Simulation summary

Br6 Cs1 Ge1 Na1 (F4̄3m) was studied in HSE06@PBE, where its calculated direct gap Eg,dir equals 1.212 eV.
Within hybrid DFT (HSE06), zinc-blende BP (F-43m) is found to have a calculated direct gap Eg,dir of 4.393 eV. Experimentally, BP (F-43m) has a smallest direct gap of 4.25 eV (film, photo- and electroreflectance).
ordered Sn₀.₂₅Ge₀.₇₅O₂ (C2/m) (-1% biaxial strain in the (001) plane) was studied in DFT-PBE, where its calculated direct gap Eg,dir equals 1.058 eV.
ordered Sn₀.₅Ge₀.₅S (Pmn2₁) was studied in DFT (LDA), where its calculated direct gap Eg,dir equals 1.087 eV.